First-principles data

NbRu in P4/mmm, at 3 GPa; PET-OMat-S (machine-learned potential); mean atomic volume: 15.9 Å^3/atom; vs experiment: NbRu (P4/mmm) at ambient pressure: volume = 15.88 Å³/atom (diffraction)
Ni₂CoSn in Fm-3m; optB88-vdW; mean atomic volume: 13.4 Å^3/atom
ordered Cs₀.₅Rb₀.₅Fe₂As₂ in Cmmm, ε_biax = -1.2% in the (100) plane; PET-OMat-S (machine-learned potential); mean atomic volume: 21.4 Å^3/atom
In₂AlN₂Sb in Imm2; r²SCAN; mean atomic volume: 19.0 Å^3/atom
WRuN2 in P3m1; PBE; mean atomic volume: 11.5 Å^3/atom
CaMg in Imma; MEAM (force field); mean atomic volume: 31.4 Å^3/atom
CdZnTe2 in P3m1, -1% biaxial strain in the (0001) plane; r²SCAN; mean atomic volume: 31.4 Å^3/atom
Y₃CdAlS₇ in P6₃; PET-MAD-S 1.6 (machine-learned potential); mean atomic volume: 21.3 Å^3/atom
CoPt₂Ni₂Si₄ in P3m1, under uniaxial strain of +0.5% in the [0001] direction; SevenNet-0 (machine-learned potential); mean atomic volume: 14.1 Å^3/atom
Na₅NiSO₂ in P4/mmm, ε_biax = +1% in the (100) plane; PBEsol; mean atomic volume: 18.7 Å^3/atom; vs experiment: unstrained Na5NiSO2 (P4/mmm): volume = 18.99 Å³/atom (diffraction)
Al₂B₂N₃Sb in Amm2; MACE-MPA-0 (machine-learned potential) (remark: doubtful: it relaxed to a cell whose proportions differ from the given one's by over 8%); mean atomic volume: 15.0 Å^3/atom
marcasite-type osmium diantimonide, under uniaxial strain of -1% in the [100] direction; r²SCAN; mean atomic volume: 21.6 Å^3/atom; vs experiment: unstrained OsSb2 (Pnnm): volume = 21.24 Å³/atom (298 K, diffraction)
ordered TiSi₀.₅Ge₀.₅ in Pmmm, ε_biax = +1.5% in the (001) plane; PBE; mean atomic volume: 15.8 Å^3/atom
ordered Sc₀.₅In₀.₂₅Al₀.₂₅N in P2/m; MACE-MPA-0+D3(BJ) (machine-learned potential); mean atomic volume: 10.8 Å^3/atom
HfPt₆Si₆ in P6/mmm, at 10 GPa; SCAN; mean atomic volume: 14.3 Å^3/atom
FePtNi6 in Fm-3m; PET-OMat-S (machine-learned potential); mean atomic volume: 11.6 Å^3/atom
GeCSi₆ in Cm; PET-MAD-S 1.6 (machine-learned potential); mean atomic volume: 18.1 Å^3/atom
MoPt in P-6m2; PW91; mean atomic volume: 15.6 Å^3/atom
SiO2 in Pna21, +3.6% uniaxial strain along [001]; non-SCC DFTB (tight binding); mean atomic volume: 14.4 Å^3/atom; vs experiment: unstrained SiO2 (P3221): volume = 13.03 Å³/atom (diffraction)
ordered GaSe₀.₅S₀.₅ in P-6m2; SevenNet-0+D3(BJ) (machine-learned potential); mean atomic volume: 22.9 Å^3/atom
Fe₁₅Co in Pm-3m; PET-OMat-S (machine-learned potential); mean atomic volume: 11.5 Å^3/atom
Cu₄SnN₄ in P-43m; r²SCAN; mean atomic volume: 11.9 Å^3/atom
Ba2TiSnO6 in P4mm, -0.5% biaxial strain in the (001) plane; PET-MAD-S 1.6 (machine-learned potential); mean atomic volume: 13.5 Å^3/atom
ZrSi2-type hafnium disilicide; PET-MAD-S 1.6 (machine-learned potential); mean atomic volume: 16.1 Å^3/atom; vs experiment: volume = 16.23 Å³/atom (diffraction)